Calculated properties

formula  symmetry  case  theory  remark  result  expt.
Zn3Hg3S3TeSe2  P31m, trigonal  -  Stillinger-Weber (force field)  -  shear modulus (Hill average) 27.61 GPa; Young's modulus (Hill average) 73.09 GPa; elastic constant C11 109.8 GPa; elastic constant C12 52.23 GPa; elastic constant C13 46.71 GPa; elastic constant C33 111.3 GPa  -
Cs2ClBr  P4/mmm  -  PBEsol  -  lowest optical phonon at the zone centre (negative if imaginary) 34.57 cm⁻¹; mean electronic relative permittivity 3.084; long-wavelength refractive index (mean over directions) 1.756; birefringence (extraordinary less ordinary index) 0.003  -
Sr2CaMn4O8  Cmmm, orthorhombic  -  r²SCAN  -  largest spin moment on one atom 3.960 μB  -
Be3CS  P3m1, trigonal  -3.6% (0001) biaxial strain  LDA  -  calculated smallest direct gap 1.908 eV  -
Bi2O2Se  I4/mmm, tetragonal  uniaxial strain ∥ [001]: -2.4%  PBEsol+D3(BJ)  without LO-TO splitting  top optical phonon 467 cm⁻¹  -
Mo3ReS8  Pmm2, orthorhombic  +2% (010) biaxial strain  PBE+D3(BJ)  doubtful  density of states within about 0.4 eV of the Fermi level 0.266 states/eV per atom  -
KNaAl2Te4  I422  -  rev-vdW-DF2  -  energy of formation -0.7 eV per atom  -
wurtzite ZnSe  P6_3mc, hexagonal  -1.5% (0001) biaxial strain  Stillinger-Weber (force field)  -  volume 22 Å³ per atom  unstrained ZnSe (P63mc): volume 22.39 Å³/atom (diffraction)